Tl3SbS3 (R3m): theory against experiment

Band gap. In the lab it is 1.78 eV (optical spectroscopy) and 1.48 eV (direct). Calculations give 1.21 eV with DFT-PBE, 2.26 eV with r²SCANh, 1.65 eV with DD-RSH-CAM with spin-orbit coupling, 1.76 eV with GW (G₀W₀@PBE), 1.13 eV with DFT-PBEsol, 2.66 eV with PBE0, 1.68 eV with GW (G₀W₀@PBEsol), 2.56 eV with GLLB-SC, 1.08 eV with WC, 1.93 eV with DFT-HSE06, 1.81 eV with rSCAN, 1.78 eV with DFT-r2SCAN, 1.59 eV with r²SCAN+rVV10 and 0.95 eV with HSEsol.

Highest zone-center phonon (calculated without LO-TO splitting). Experiment gives 326 cm⁻¹ (powder, 77 K, infrared absorption). Calculations give 308.6 cm⁻¹ with DFT-PBE, 303.1 cm⁻¹ with DFT-PBEsol, 322 cm⁻¹ with r²SCAN+rVV10 and 322.8 cm⁻¹ with DFT-r2SCAN.

Lattice constant a. Experiment gives 9.519 Å (diffraction). Calculations give 9.788 Å with DFT-PBE, 9.678 Å with DFT-r2SCAN and 9.37 Å with DFT-PBEsol.